First-principles data

## CsPbBr₃ [Cmcm]
N12 results
mean atomic volume: 39.4 Å³ per atom
experimental value: CsPbBr3 (Pnma): volume = 39.66 Å³/atom (293 K, diffraction)

## Ti2Mn2Co2GaAl [P-4m2]
PET-OMat-S (machine-learned potential) results
G_VRH: 82.97 GPa
aggregate Young's modulus Y (VRH): 214.0 GPa
elastic stiffness c11: 286.8 GPa
elastic stiffness c12: 96.63 GPa
elastic stiffness c13: 125.1 GPa
elastic stiffness c33: 260.9 GPa

## C₂N₄O₄Te₃ [C2/c]
rVV10 results
enthalpy of formation: 0.35 eV per atom

## CdZn2SeTe2 [P3m1]
r2SCAN results
theoretical E_g: 0.63 eV